Task: estimate the DFT-HSE06 result for the FeCoNi(001) surface (#62) (slab thickness = 14.9 Å).
Answer: calculated E_gap 0.00 eV

Task: estimate the vdW-DF3-opt2 result for MgZrNi2Bi2 (I-42d).
Answer: calculated E_gap 0.15 eV

Task: estimate the SCAN+rVV10 result for Ir3RhAl4 (I4/mmm).
Answer: calculated E_gap 0.00 eV

Q: What does PBEsol+DMFT give for PtNi₅ (#123)?
A: The calculated E_gap is 0.00 eV.

Task: estimate the DSH result for Mg₃SnSe₄ (#121).
Answer: calculated E_gap 1.93 eV

Q: What does DFT-HSE06 give for a (110) surface slab of Pt₃Pd₂ (parent-cubic {100} orientation, thickness of about 8 Å, with replacement of the outermost palladium by gold)?
A: The calculated E_gap is 0.00 eV.

Q: What does DFT-PBEsol give for the Hf₅Co₄Pd(110) surface (#123) (slab thickness = 8.8 Å)?
A: The calculated E_gap is 0.00 eV.

Task: estimate the DFT-HSE06 result for the LuRhSn(101̄0) surface (#189) (slab thickness = 13.0 Å).
Answer: calculated E_gap 0.00 eV

Q: What does DFT-HSE06 give for MgSc5N6 (C2/m)?
A: The calculated E_gap is 0.00 eV.

Task: estimate the DFT-r2SCAN result for the AuZn₅(101̄0) surface (#189) (slab thickness = 8.2 Å).
Answer: calculated E_gap 0.00 eV

Q: What does DFT-HSE06 give for the SrLaAgSe₃(100) surface (#11) (slab thickness = 7.6 Å)?
A: The calculated E_gap is 2.02 eV.

Task: estimate the DFT-HSE06 result for a (100) surface slab of CaFe₂SiP (ca. 8 Å thick, outermost calcium exchanged for barium).
Answer: calculated E_gap 0.00 eV

Q: What does DFT-HSE06 give for the Rb₂NiCl₅(100) surface (#107) (slab thickness = 17.6 Å) (remark: doubtful: two programs disagree under PBEsol)?
A: The calculated E_gap is 1.73 eV.

Task: estimate the DFT-HSE06 result for Mo₃N₂ (#166).
Answer: calculated E_gap 0.00 eV

Q: What does PBEsol+DMFT give for the (101) surface of ZrCo2Ni4 (I4/mmm) (3.7 Å film)?
A: The calculated E_gap is 0.00 eV.

Task: estimate the DFT-HSE06 result for PbSiGe₂ (#38).
Answer: calculated E_gap 0.00 eV

Task: estimate the DFT-r2SCAN result for CsRbInBiI₆ (#216).
Answer: calculated E_gap 0.50 eV

Task: estimate the DFT-HSE06 result for the (100) surface of Pd5In2Ge (Pbam) (8.4 Å film).
Answer: calculated E_gap 0.00 eV

Q: What does HISS give for Ru₂Ni₃Al₅ (#65)?
A: The calculated E_gap is 0.00 eV.

Task: estimate the DFT-HSE06 result for ScCu₂AlGa₂ (#66).
Answer: calculated E_gap 0.00 eV

Q: What does GW (G₀W₀@r²SCAN) give for Cd4Te2SSe (Cm)?
A: The calculated E_gap is 1.41 eV.

Q: What does HISS give for the MgCdZnSe₃(010) surface (#44) (slab thickness = 4.2 Å)?
A: The calculated E_gap is 3.55 eV.

Measurements on bulk TaB2 (P6/mmm) find a band gap of 0 eV (metallic, no gap).
Q: What does HISS give for the hexagonal tantalum diboride(101̄1) surface (slab thickness = 16.6 Å)?
A: The calculated E_gap is 0.00 eV.

Task: estimate the SOGGA result for TiSn₂TaSe₅S₃ (#6).
Answer: calculated E_gap 0.00 eV

As measured, Ir (Fm-3m) has a band gap of 0 eV (a metal, no gap).
Task: estimate the DFT-PBEsol result for Ir (iridium).
Answer: calculated E_gap 0.00 eV

Task: estimate the DFT-HSE06 result for the (010) surface of Ta2W4Mo (Cm) (6.7 Å film).
Answer: calculated E_gap 0.00 eV

Task: estimate the DFT-r2SCAN result for Ce₂Co₃IrB₄C₂ (#21).
Answer: calculated E_gap 0.00 eV

Q: What does TASK give for Li₃Ag₂Cu (#38)?
A: The calculated E_gap is 0.00 eV.

Q: What does DFT-HSE06 give for the Hf₂NbC₃(101̄0) surface (#164) (slab thickness = 8.4 Å)?
A: The calculated E_gap is 0.00 eV.

Q: What does DFT-HSE06 give for the Mn₂VS₄(110) surface (#12) (slab thickness = 9.2 Å)?
A: The calculated E_gap is 0.00 eV.

Q: What does HSE06@PBE give for elpasolite Cs2NaLaCl6 (Fm-3m)?
A: The calculated E_gap is 6.70 eV.

Q: What does DFT-r2SCAN give for the Nb₆CN₂(101̄0) surface (#162) (slab thickness = 18.4 Å)?
A: The calculated E_gap is 0.00 eV.